Ni3ZrSi2 (space group P6/mmm, hexagonal) by r2SCAN meta-GGA (remark: doubtful) → polycrystalline shear modulus in the Voigt-Reuss-Hill approximation 119.5 GPa, modulus of elasticity (Hill average) 298.0 GPa, second-order elastic constant C11 341.0 GPa, second-order elastic constant C12 100.6 GPa, second-order elastic constant C13 116.3 GPa, second-order elastic constant C33 430.8 GPa
AuZr2As4 (space group P-4m2, tetragonal) by PET-OMat-S (machine-learned potential) → polycrystalline shear modulus in the Voigt-Reuss-Hill approximation 42.48 GPa, modulus of elasticity (Hill average) 112.5 GPa, second-order elastic constant C11 161.5 GPa, second-order elastic constant C12 95.69 GPa, second-order elastic constant C13 77.37 GPa, second-order elastic constant C33 142.6 GPa
CaFeS2O8 (space group C2/m) by MACE-MPA-0 (machine-learned potential) → polycrystalline shear modulus in the Voigt-Reuss-Hill approximation 28.35 GPa, modulus of elasticity (Hill average) 72.60 GPa, polycrystalline Poisson's ratio ν (Hill average) 0.281, aggregate compressional wave velocity VP 5.580 km s⁻¹, aggregate shear-wave velocity VS 3.082 km s⁻¹, Debye temperature ΘD from the average sound velocity 430.9 K
HfO2 (hafnium oxide) (space group P42/nmc, tetragonal), at p = 2.5 GPa by r2SCAN meta-GGA → polycrystalline shear modulus in the Voigt-Reuss-Hill approximation 80.11 GPa, modulus of elasticity (Hill average) 214.1 GPa, second-order elastic constant C11 424.0 GPa, second-order elastic constant C12 260.5 GPa, second-order elastic constant C13 76.07 GPa; vs expt.: HfO2 (P21/c) at ambient pressure: shear modulus 109.2 GPa (powder, sonic resonance at room temperature), Young's modulus 283.6 GPa (powder, sonic resonance at room temperature)
Hg2SnTl2Te4 (space group C2/m, monoclinic) by PET-OMAD-S (machine-learned potential) → polycrystalline shear modulus in the Voigt-Reuss-Hill approximation 11.85 GPa, modulus of elasticity (Hill average) 30.77 GPa, polycrystalline Poisson's ratio ν (Hill average) 0.298, aggregate compressional wave velocity VP 2.204 km s⁻¹, aggregate shear-wave velocity VS 1.183 km s⁻¹, Debye temperature ΘD from the average sound velocity 124.7 K
Sn4NiPd (space group P4/mmm, tetragonal) by MACE-MPA-0 (machine-learned potential) → polycrystalline shear modulus in the Voigt-Reuss-Hill approximation 21.44 GPa, modulus of elasticity (Hill average) 58.82 GPa, second-order elastic constant C11 102.6 GPa, second-order elastic constant C12 74.82 GPa, second-order elastic constant C13 51.04 GPa, second-order elastic constant C33 126.7 GPa
Zn2ScHf (space group Fm-3m, cubic) by PET-OMAD-S (machine-learned potential) → polycrystalline shear modulus in the Voigt-Reuss-Hill approximation 45.38 GPa, modulus of elasticity (Hill average) 117.7 GPa, second-order elastic constant C11 125.2 GPa, second-order elastic constant C12 81.90 GPa, second-order elastic constant C44 74.15 GPa, polycrystalline Poisson's ratio ν (Hill average) 0.296
MoVZr2 (space group R-3m, rhombohedral) by MACE-MPA-0 (machine-learned potential) → polycrystalline shear modulus in the Voigt-Reuss-Hill approximation 22.43 GPa, modulus of elasticity (Hill average) 63.51 GPa, second-order elastic constant C11 154.0 GPa, second-order elastic constant C12 106.0 GPa, second-order elastic constant C13 116.7 GPa, second-order elastic constant C33 144.5 GPa
Sr3SiO (space group Imma, orthorhombic) by DFT (PBEsol) → polycrystalline shear modulus in the Voigt-Reuss-Hill approximation 23.35 GPa, modulus of elasticity (Hill average) 60.80 GPa, polycrystalline Poisson's ratio ν (Hill average) 0.302, aggregate compressional wave velocity VP 4.491 km s⁻¹, aggregate shear-wave velocity VS 2.391 km s⁻¹, Debye temperature ΘD from the average sound velocity 272.1 K
YAu2Si2 (space group I4/mmm) by PET-OMAD-S (machine-learned potential) → polycrystalline shear modulus in the Voigt-Reuss-Hill approximation 45.38 GPa, modulus of elasticity (Hill average) 121.2 GPa, second-order elastic constant C11 180.1 GPa, second-order elastic constant C12 70.39 GPa, second-order elastic constant C13 103.1 GPa, second-order elastic constant C33 199.9 GPa
AlPd2Nb (space group P4/mmm, tetragonal) by SevenNet-0 (machine-learned potential) → polycrystalline shear modulus in the Voigt-Reuss-Hill approximation 26.79 GPa, modulus of elasticity (Hill average) 75.46 GPa, second-order elastic constant C11 158.8 GPa, second-order elastic constant C12 134.7 GPa, second-order elastic constant C13 117.4 GPa, second-order elastic constant C33 180.5 GPa
SbInSe3 (space group P21/m, monoclinic) by PET-OMAD-S (machine-learned potential) → polycrystalline shear modulus in the Voigt-Reuss-Hill approximation 18.98 GPa, modulus of elasticity (Hill average) 47.32 GPa, polycrystalline Poisson's ratio ν (Hill average) 0.247, aggregate compressional wave velocity VP 3.079 km s⁻¹, aggregate shear-wave velocity VS 1.785 km s⁻¹, Debye temperature ΘD from the average sound velocity 198.1 K
MgCd3Hg2Te6 (space group P3m1) by DFT (PBEsol) → polycrystalline shear modulus in the Voigt-Reuss-Hill approximation 13.10 GPa, modulus of elasticity (Hill average) 35.46 GPa, second-order elastic constant C11 59.56 GPa, second-order elastic constant C12 34.05 GPa, second-order elastic constant C13 26.94 GPa, second-order elastic constant C33 68.19 GPa
RuIrGe (space group P-62m, hexagonal) by SevenNet-l3i5 (machine-learned potential) (remark: doubtful: the cell is unstable against strain in DFT) → polycrystalline shear modulus in the Voigt-Reuss-Hill approximation 44.07 GPa, modulus of elasticity (Hill average) 124.3 GPa, second-order elastic constant C11 287.4 GPa, second-order elastic constant C12 214.3 GPa, second-order elastic constant C13 204.1 GPa, second-order elastic constant C33 261.6 GPa
CdLiKO2 (space group P3m1, trigonal) by PET-MAD-S 1.6 (machine-learned potential) → polycrystalline shear modulus in the Voigt-Reuss-Hill approximation 32.02 GPa, modulus of elasticity (Hill average) 82.34 GPa, second-order elastic constant C11 99.67 GPa, second-order elastic constant C12 40.94 GPa, second-order elastic constant C13 44.00 GPa, second-order elastic constant C33 122.9 GPa
Fe6Al3VSi2 (space group Cmmm) by MACE-MPA-0 (machine-learned potential) → polycrystalline shear modulus in the Voigt-Reuss-Hill approximation 120.3 GPa, modulus of elasticity (Hill average) 302.0 GPa, ω_max(Γ) of the simulation cell 347.1 cm⁻¹, ΔH_mix relative to Fe2AlSi (P4/mmm) and Fe2AlV (P4/mmm) -27.55 meV atom⁻¹, polycrystalline Poisson's ratio ν (Hill average) 0.255, aggregate compressional wave velocity VP 7.523 km s⁻¹